Simulation summary

## 1T-hafnium diselenide
CHGNet 0.3.0+D3(BJ) (machine-learned potential) results
V/N: 23.9 Å^3/atom

## Al4PAs2Sb (Pm), +1.6% uniaxial strain along [001]
GFN1-xTB (tight binding) results
V/N: 22.4 Å^3/atom

## hexagonal ZrMoS4 (P-6m2), biaxial ε_∥ = -0.8%, (0001) plane
PBE+D3(BJ) results
V/N: 19.1 Å^3/atom

## orthorhombic titanium dioxide (TiO2) (Pnma)
PBE results
V/N: 17.0 Å^3/atom
expt.: TiO2 (P42/mnm): volume 10.38 Å³/atom (diffraction)

## monoclinic nickel trialuminide (NiAl3) (C2/m)
PBE results
V/N: 14.2 Å^3/atom

## C (R-3m)
LDA results
V/N: 9.0 Å^3/atom
expt.: C (Fd-3m): volume 5.67 Å³/atom (323 K, diffraction)

## Ni4GeSi3 (R3), -1% biaxial strain in the (11-20) plane
RPBE results
V/N: 12.2 Å^3/atom

## trigonal ordered GaSe0.75S0.25 (P3m1), biaxial ε_∥ = -3%, (0001) plane
PET-OMAD-S+D3(BJ) (machine-learned potential) results
V/N: 21.2 Å^3/atom

## trigonal ordered In0.75Ga0.25Se0.75S0.25 (P3m1)
r2SCAN+rVV10 results
V/N: 27.4 Å^3/atom

## tetragonal ScHf2TaO8 (I-4), biaxial ε_∥ = +2%, (001) plane
PET-OMat-S (machine-learned potential) results
V/N: 11.5 Å^3/atom

## YScMn2O6 (P-3m1)
PBE results
V/N: 12.1 Å^3/atom

## trigonal ordered Ge0.75Si0.25 (P-3m1), biaxial ε_∥ = +2%, (11-20) plane
GFN1-xTB (tight binding) results
V/N: 24.4 Å^3/atom